Calculated properties

We ran vdW-DF2 on Ti₂W intermetallic (I4/mmm, tetragonal) (biaxially strained by +3% in the (001) plane) (remark: without LO-TO splitting) and found that its highest-frequency Γ mode without LO–TO splitting is 268 1/cm.

When BaPbI (R-3m) (+3% uniaxial strain along [11-20], other dimensions held) is calculated with r²SCAN+D3(BJ) (remark: without LO-TO splitting), the highest-frequency Γ mode without LO–TO splitting is 115 1/cm.

Experimentally, F1 Nd1 O1 (R-3m) has a highest zone-centre phonon of 431.6 cm⁻¹ (powder, 1.7 K, Raman). We ran MACE-MPA-0 (machine-learned potential) on F1 Nd1 O1 (P4/nmm, tetragonal) (remark: without LO-TO splitting) and found that its highest-frequency Γ mode without LO–TO splitting is 506 1/cm.

We ran HSE12s+SOC on ZrZnPb₂ intermetallic (P4/mmm, tetragonal) (external pressure of 1.5 GPa) (remark: without LO-TO splitting) and found that its highest-frequency Γ mode without LO–TO splitting is 162 1/cm.